## Au9HgSn2 [C2], +1% biaxial strain in the (001) plane
r²SCAN results
volume: 18.9 Å³/atom

## MoNbS₄ [P-6m2], [1-100] axis strained uniaxially by +0.5%
PBE+D3(BJ) results
volume: 18.0 Å³/atom

## collapsed tetragonal CaFe2As2 [I4/mmm]
PBEsol results
lowest optical phonon at the zone centre (negative if imaginary): 157.8 cm⁻¹

## palladium ditelluride (PdTe₂) [Pa-3]
PBE results
formation energy: -0.30 eV/atom
experiment: PdTe2 (P-3m1): formation enthalpy -75.75 kJ/mol (298.15 K, solution calorimetry)

## tin(II) sulfide (SnS) [P6₃/mmc]
vdW-DF2 results
volume: 28.9 Å³/atom
experiment: SnS (Pnma): volume 24.31 Å³/atom (diffraction)

## C₂SiZr [P3m1]
r²SCAN results
remark: doubtful
mean electron effective mass: 0.26 m_e

## Fe7Rh4Ni3 [Pm], on the lattice of Fe7Co4Ni3
PBEsol results
calculated band gap: 0.00 eV

## VCuBr2F [P2/m], at 10 GPa
PBEsol results
net magnetic moment: 0.58 μB/atom

## zirconium ditelluride (ZrTe₂), two-dimensional (2D) nanosheet
PET-MAD-S 1.6 (machine-learned potential) results
mean in-plane Young's modulus of the sheet: 48.39 N/m

## Al₃In₂N₃Sb₂ [Cm]
PBEsol results
volume: 18.4 Å³/atom

## Hf₂Pt₃S₂Se₈ [P-3m1]
PBE+D3(BJ) results
density: 8.415 g/cm³
mean distance to the nearest neighbour: 2.542 Å
lattice constant a: 3.706 Å
lattice constant c: 27.18 Å
mean distance from the Hf site to its 6 nearest neighbours: 2.615 Å

## CdCu₂ [P6₃/mmc], [11-20] axis strained uniaxially by -1%
PBEsol results
density of states within about 0.4 eV of the Fermi level: 0.347 states/eV per atom
energy relative to the unstrained cell: 0.513 meV/atom
uniaxial stress, positive in tension: -0.949 GPa

## NbW2MoS8 [Pmm2], +2% biaxial strain in the (010) plane
GFN1-xTB (tight binding) results
volume: 17.6 Å³/atom

## MoNbS3Se [P-6m2]
PBE results
remark: doubtful: it includes the strain energy of another functional's geometry
formation energy: -0.88 eV/atom

## NbO₈Ti₃ [C2/m], under uniaxial strain of +2.4% in the [100] direction, other dimensions fixed
revPBE results
remark: doubtful: the run may have ended in a false, metastable or unconverged electronic or spin state
net magnetic moment: 0.02 μB/atom

## HoFeGe [Pnma]
PBE results
lattice constant a: 6.958 Å
lattice constant b: 4.230 Å
lattice constant c: 7.283 Å

## AgIO₄ [I-42m], biaxially strained by +2% in the (001) plane
GW (G0W0 from PBE) results
calculated smallest direct gap: 2.349 eV

## Ge₄Si₂V₆Zr [P6/mmm]
PBE results
largest spin moment on one atom: 0.000 μB

## CdGa₄O₈Zn [F-43m], at a pressure of 20 GPa
PBEsol results
volume: 10.0 Å³/atom

## rorisite (CaClF), at a pressure of 5 GPa
GW (G0W0 from PBE) results
calculated band gap: 8.80 eV

## AgCo [P2/m]
PBEsol results
density of states within about 0.2 eV of the Fermi level: 1.109 states/eV per atom
spin polarisation near the Fermi level: -72.61 %
largest spin moment on one atom: 1.727 μB

## CoPd₃Si₁₀Ti [R3m]
PET-OMat-S (machine-learned potential) results
shear modulus (Hill average): 40.67 GPa
Young's modulus (Hill average): 110.0 GPa
elastic constant C11: 174.3 GPa
elastic constant C12: 93.27 GPa
elastic constant C13: 96.54 GPa
elastic constant C33: 201.0 GPa

## Ga₂SeTe [R3m]
r2SCAN+D3(BJ) results
remark: without LO-TO splitting
highest zone-center phonon frequency: 298 cm-1

## AuCu₅I₆ [P3m1], biaxially strained by -1% in the (11-20) plane
GFN1-xTB (tight binding) results
volume: 30.4 Å³/atom